* CaRh4P3 (space group P4/mmm, No. 123): GGA-PBEsol (remark: without LO-TO splitting) highest optical phonon frequency at Γ 402 1/cm
* Ca2Al2Se5 (space group Ima2, No. 46): HSE (remark: without LO-TO splitting) highest optical phonon frequency at Γ 370 1/cm
* YVO4 (space group Cmcm, No. 63): r²SCAN (remark: without LO-TO splitting) highest optical phonon frequency at Γ 942 1/cm; vs measured: YVO4 (I41/amd): highest zone-centre phonon 892 cm⁻¹ (Raman scattering)
* BaCaIrAgN (space group Imma), -1% biaxial strain in the (001) plane: HSE (remark: without LO-TO splitting) highest optical phonon frequency at Γ 883 1/cm
* CaZnSSe (space group Pmm2, No. 25): PET-OMat-S (machine-learned potential) (remark: without LO-TO splitting) highest optical phonon frequency at Γ 275 1/cm
* ZrRhPdAu (space group Pmmm, No. 47): PET-OMat-S (machine-learned potential) (remark: without LO-TO splitting) highest optical phonon frequency at Γ 189 1/cm
* SiSn (space group P63mc, No. 186), +2% biaxial strain in the (0001) plane: PET-OMAD-S (machine-learned potential) (remark: without LO-TO splitting) highest optical phonon frequency at Γ 334 1/cm
* FePd2Cu (space group P4/mmm): GGA-PBEsol (remark: without LO-TO splitting) highest optical phonon frequency at Γ 256 1/cm
* ScCu4In (space group F-43m, No. 216): PET-OMAD-S (machine-learned potential) (remark: without LO-TO splitting) highest optical phonon frequency at Γ 300 1/cm
* Mg4Ta2O9 (space group P63/m): SevenNet-l3i5 (machine-learned potential) (remark: without LO-TO splitting) highest optical phonon frequency at Γ 813 1/cm; vs measured: Mg4Ta2O9 (P-3c1): highest zone-centre phonon 823 cm⁻¹ (powder, 84 K, Raman scattering)
* Pt4Zn6LiAu (space group I4/mmm, No. 139): MACE-MPA-0 (machine-learned potential) (remark: without LO-TO splitting) highest optical phonon frequency at Γ 333 1/cm
* RbKSb2S4 (space group C2, No. 5): r²SCAN (remark: without LO-TO splitting) highest optical phonon frequency at Γ 338 1/cm
* Ca2SiF8 (space group C2/m, No. 12), on the lattice of Sr2SiF8: GGA-PBEsol (remark: without LO-TO splitting) highest optical phonon frequency at Γ 755 1/cm
* Na2TaBiO6 (space group R3, No. 146), +1.6% biaxial strain in the (0001) plane, other dimensions held: GGA-PBEsol (remark: without LO-TO splitting) highest optical phonon frequency at Γ 774 1/cm
* Cd2BiSbO6 (space group R-3): r2SCAN+D3(BJ) (remark: without LO-TO splitting) highest optical phonon frequency at Γ 665 1/cm
* K3ScCl6 (space group R-3, No. 148), +1.6% uniaxial strain along [0001]: r²SCAN (remark: without LO-TO splitting) highest optical phonon frequency at Γ 285 1/cm